{"formula": "MgSc2Fe", "sg": "P4/mmm", "xc": "r2SCAN meta-GGA", "calculated band gap E_g [eV]": 0.00}
{"formula": "Sc3Ir2Cu", "sg": "Cmmm", "case": "neutral He interstitial, 24-atom cell", "xc": "vdW-DF2", "density of electronic states g(E) within roughly 0.4 eV on either side of the Fermi level [states/eV per atom]": 0.491}
{"formula": "Ga2AlN2P", "sg": "P63mc", "case": "C_P center, 1 in 6", "xc": "HSE06 hybrid DFT", "substitution energy E_sub [eV]": 0.56}
{"formula": "Co2NiAg", "sg": "I4/mmm", "xc": "PET-OMat-S (machine-learned potential)", "ΔE_f [eV atom⁻¹]": 0.32}
{"formula": "TiIrCuAl(110) surface", "sg": "F-43m", "case": "6.4 Å film", "xc": "HSE06 hybrid DFT", "remark": "doubtful: it includes the strain energy of another functional's geometry", "surface energy σ [J/m2]": 1.93}
{"formula": "D019 Ti3Sn(10-10) surface", "case": "15.2 Å film", "xc": "HSEsol", "vacuum work function [eV]": 4.42}
{"formula": "Sc2TiZn3(110) surface", "sg": "P4/mmm", "case": "4.6 Å film", "xc": "HSEsol", "calculated band gap E_g [eV]": 0.00}
{"formula": "In2AsSb", "sg": "I-42d", "case": "P substituting for As, 1 in 8", "xc": "B3LYP", "remark": "doubtful: the run may have ended in a false, metastable or unconverged electronic or spin state", "calculated maximum bandgap in the neighbourhood of the Fermi energy [eV]": 0.254, "calculated HOMO-LUMO gap [eV]": 0.254, "expt.": "InAs0.50Sb0.50 (alloy, zinc blende, F-43m): band gap = 0.11 eV (film, 5 K, magneto-infrared transmission)"}
{"formula": "ScMn2Al5", "sg": "I4/mmm", "xc": "PET-OMat-S (machine-learned potential)", "bulk modulus B [GPa]": 103}
{"formula": "bridgmanite (MgSiO3)", "case": "S_O center (4-fold site), 1 in 24", "xc": "HSE06 hybrid DFT", "length of lattice vector a [Å]": 4.932, "lattice parameter b [Å]": 7.130, "length of lattice vector c [Å]": 4.804, "mean dopant-site bond length (CN = 4) [Å]": 2.189, "ΔV/V (per-atom volumes) [%]": 4.481}
{"formula": "Ba3Zr2O7", "sg": "I4/mmm", "xc": "r2SCANh", "calculated band gap E_g [eV]": 4.53}
{"formula": "Sr5MgIn4", "case": "(110) film, about 9 Å thick", "xc": "HSE06 hybrid DFT", "calculated band gap E_g [eV]": 0.00}
{"formula": "AcHO2", "sg": "P21/m", "xc": "MACE-MPA-0 (machine-learned potential)", "G_H [GPa]": 32.59, "Hill Young's modulus E_H [GPa]": 85.87, "VRH Poisson's ratio": 0.317, "longitudinal wave velocity of the polycrystalline aggregate [km s⁻¹]": 4.147, "transverse elastic wave velocity in the polycrystal [km s⁻¹]": 2.145, "Debye temperature from elastic constants [K]": 288.4}
{"formula": "ZrNbO4(001) surface", "sg": "C2/m", "case": "19.2 Å film", "xc": "HISS", "remark": "doubtful: it includes the strain energy of another functional's geometry", "surface energy σ [J/m2]": 1.04}
{"formula": "Fr8HfZrTe8", "sg": "Amm2", "xc": "GGA-PBEsol", "ΔE_f [eV atom⁻¹]": -0.96}
{"formula": "MoFeRhNi", "sg": "I-4m2", "case": "neutral Fe_Ni center, 36-atom cell, from the pure elements", "xc": "MACE-MPA-0 (machine-learned potential)", "formation energy E_f [eV]": 0.38}